Formula  Space group  Case  measured  Theory  Remark  Result
CdTe  P63/mmc  -  CdTe (F-43m): volume 34.01 Å³/atom (diffraction)  DFT-PBEsol  -  volume 27.4 Å³ per atom
CrMnAsP  Pm  (1,1) superlattice  -  DFT-PBEsol  -  energy of formation -0.44 eV per atom
WRh  Pmma  -  -  PET-OMat-S (machine-learned potential)  -  elastic Debye temperature 390.6 K
3R-CuCNS  -  -  -  DFT-PBEsol  -  mean electron mass 1.32 electron masses
Ca4NiCo3  Pmm2  -  -  DFT (r2SCAN)  -  density of states within about 0.4 eV of the Fermi level 0.688 states/eV per atom; spin polarisation near the Fermi level -40.33 %; largest spin moment on one atom 1.562 μB
Fe2SiSe  Cmcm  -  -  DFT (r2SCAN)  -  net moment 0.94 μB per atom
ZrSnS2Se2  Cc  -  -  SevenNet-l3i5 (machine-learned potential)  -  volume 26.2 Å³ per atom
Ni2Cu  P-3m1  -  -  DFT (LDA)  -  net moment 0.27 μB per atom
CaAsH  R3m  -  -  hybrid DFT (HSE06)  -  volume 19.2 Å³ per atom
Cs2Cd2PSb  P4mm  -  -  WC  -  computed band gap 0.00 eV
La2Se3  P21/m  -  La2Se3 (I-43d): band gap 2.3 eV  hybrid DFT (HSE06)  -  computed band gap 1.31 eV
YSi2  P6/mmm  -  volume 17.53 Å³/atom (diffraction)  hybrid DFT (HSE06)  -  volume 19.0 Å³ per atom
RbHSO3  P-1  -  -  MACE-MPA-0+D3(BJ) (machine-learned potential)  -  elastic Debye temperature 271.1 K
Ta2NbMo3  C2/m  -  -  PET-MAD-S 1.6 (machine-learned potential)  -  energy of formation -0.09 eV per atom
K2BrCl  P4/mmm  (1,1) superlattice  -  DFT (r2SCAN)  -  density 2.381 g/cm³; mean distance to the nearest neighbour 3.231 Å; lattice constant a 4.570 Å; lattice constant c 6.463 Å; mean distance from Br to its 6 nearest neighbours 3.231 Å; mean distance from Cl to its 6 nearest neighbours 3.231 Å
CaNiSnGe2  I4mm  -  -  PET-OMat-S (machine-learned potential)  -  shear modulus (Hill average) 22.19 GPa; Young's modulus (Hill average) 60.27 GPa; elastic constant C11 96.18 GPa; elastic constant C12 60.51 GPa; elastic constant C13 51.98 GPa; elastic constant C33 116.0 GPa
CaNiPdGeSi  P4/nmm  1 + 1 superlattice  -  hybrid DFT (HSE06)  -  density of states within about 0.4 eV of the Fermi level 0.396 states/eV per atom
AuCu2S2  I4/mmm  -  -  PBEsol+SOC  -  density of states within about 0.4 eV of the Fermi level 0.203 states/eV per atom
Ti2CuAl2  I4mm  -  -  DFT (r2SCAN)  -  density 4.728 g/cm³; mean distance to the nearest neighbour 2.673 Å; lattice constant a 2.848 Å; lattice constant c 18.47 Å; mean distance from Cu to its 12 nearest neighbours 2.694 Å
TaIr5  C2/m  -  -  WC  -  computed band gap 0.00 eV
La2VWN4  Pmmm  (3,3) superlattice  -  PET-OMat-S (machine-learned potential)  -  bulk modulus 167 GPa
Pt2Co  I4/mmm  -  -  DFT (r2SCAN)  -  density of states within about 0.4 eV of the Fermi level 0.762 states/eV per atom; spin polarisation near the Fermi level -48.05 %; largest spin moment on one atom 2.249 μB; orbital moment of the most magnetic element 0.069 μB
AgAu  P4/mmm  3 + 3 superlattice  -  DFT (r2SCAN)  doubtful: the cells may differ in a second way, such as a distortion that only some of them made, so their differences needn't come from the stated change  mean distance to the nearest neighbour 2.845 Å; lattice constant a 3.428 Å; lattice constant c 8.988 Å; mean distance from Au to its 8 nearest neighbours 2.852 Å; mean distance from Ag to its 8 nearest neighbours 2.847 Å
VGe2  I4/mmm  -  -  hybrid DFT (HSE06)  -  volume 14.3 Å³ per atom